First-principles data

Task: estimate the LDA result for trigonal Ti28Al8C21 [P-3, No. 147].
Answer: V/N 11.5 Å³/atom

Task: estimate the HSE06 result for trigonal ZrSn2O6 [P-31m, No. 162].
Answer: V/N 12.1 Å³/atom

Q: What does HSE06 give for monoclinic Li3Cu2AlSi2S8 [P21, No. 4]?
A: The V/N is 19.1 Å³/atom.

Q: What does r2SCAN give for monoclinic RbNi4Pb4Bi8 [P21, No. 4]?
A: The V/N is 33.4 Å³/atom.

Q: What does r2SCAN+rVV10 give for orthorhombic CaTbAlTe4 [Pnma, No. 62]?
A: The V/N is 34.8 Å³/atom.

Q: What does r2SCAN+rVV10 give for orthorhombic CdIn2GeN4 [Pmn21, No. 31]?
A: The V/N is 14.2 Å³/atom.

Task: estimate the r2SCAN result for monoclinic Mg2As2O7 [P21/c, No. 14].
Answer: V/N 11.8 Å³/atom
In the lab, Mg2As2O7 (C2/m) shows a volume of 11.77 Å³/atom (diffraction).

Q: What does r2SCAN+U give for rhombohedral Co3Sb4O6F6 [R3, No. 146]?
A: The V/N is 14.4 Å³/atom.
In experiments on Co3Sb4O6F6 (I-43m), the volume is 14.38 Å³/atom (293 K, diffraction).

Q: What does r2SCAN+rVV10 give for monoclinic Na2MgSnS4 [P2/m, No. 10]?
A: The V/N is 20.0 Å³/atom.

Task: estimate the r2SCAN+rVV10 result for hexagonal CsZr2Au3Ga3 [P-6m2, No. 187] (without spin polarization).
Answer: V/N 22.9 Å³/atom

Q: What does r2SCAN give for Hf5Si3 [P63/mcm]?
A: The V/N is 18.3 Å³/atom.

Q: What does r2SCAN+rVV10 give for triclinic ZrGe8Si3Se24 [P1, No. 1]?
A: The V/N is 27.1 Å³/atom.

Q: What does rev-vdW-DF2 give for Bi2TeS2 [P3m1]?
A: The V/N is 29.0 Å³/atom.

Q: What does r2SCAN give for triclinic MoP2S [P-1, No. 2]?
A: The V/N is 18.2 Å³/atom.

Task: estimate the r2SCAN result for B4As3P [Pmn21].
Answer: V/N 13.1 Å³/atom

Task: estimate the r2SCAN+rVV10 result for tetragonal NaLa4GaS8 [I-4, No. 82].
Answer: V/N 23.9 Å³/atom

Q: What does r2SCAN give for tetragonal RbPtGa6 [P4/mmm, No. 123]?
A: The V/N is 20.4 Å³/atom.

Q: What does r2SCAN give for monoclinic RbAl6Si2F27 [C2, No. 5]?
A: The V/N is 11.3 Å³/atom.

Task: estimate the r2SCAN result for monoclinic ordered Mg0.3Zn0.7F2 [P2/m, No. 10].
Answer: V/N 11.3 Å³/atom

Q: What does r2SCAN give for trigonal NaTh2S3 [P-3m1, No. 164]?
A: The V/N is 23.8 Å³/atom.

Q: What does r2SCAN give for orthorhombic PdO2 [Pnnm, No. 58]?
A: The V/N is 10.4 Å³/atom.

Task: estimate the r2SCAN result for tetragonal Ni3Cd2Al2 [I4/mmm, No. 139].
Answer: V/N 13.9 Å³/atom

Q: What does r2SCAN give for monoclinic Ti4Ta2O13 [C2/m, No. 12]?
A: The V/N is 12.7 Å³/atom.

Task: estimate the r2SCAN result for orthorhombic Pd2AgHg [Amm2, No. 38].
Answer: V/N 16.8 Å³/atom

Task: estimate the r2SCAN result for rhombohedral La2Ni3 [R-3m, No. 166].
Answer: V/N 22.7 Å³/atom
When La2Ni3 (Cmce) is measured, the volume is 19.68 Å³/atom (diffraction).

Q: What does r2SCAN give for rhombohedral LaOF [R-3m]?
A: The V/N is 15.9 Å³/atom.
Experimentally, LaOF (R-3m) has a volume of 15.96 Å³/atom (diffraction).

Q: What does r2SCAN give for Mn3Ru5OsSn3 [P3m1]?
A: The V/N is 15.0 Å³/atom.

Task: estimate the r2SCAN+rVV10 result for orthorhombic SrNiO3 [Pnma, No. 62].
Answer: V/N 11.8 Å³/atom

Q: What does r2SCAN+rVV10 give for trigonal Na3Nb2O4 [P-3m1, No. 164]?
A: The V/N is 12.5 Å³/atom.

Task: estimate the PBEsol result for tetragonal Ni12In2AlTe2 [I4mm, No. 107].
Answer: V/N 13.3 Å³/atom

Task: estimate the r2SCAN result for orthorhombic Pb5ZrTi4O15 [Cmm2, No. 35].
Answer: V/N 13.4 Å³/atom

Q: What does r2SCAN+rVV10 give for BeSnN2 [P3m1]?
A: The V/N is 10.3 Å³/atom.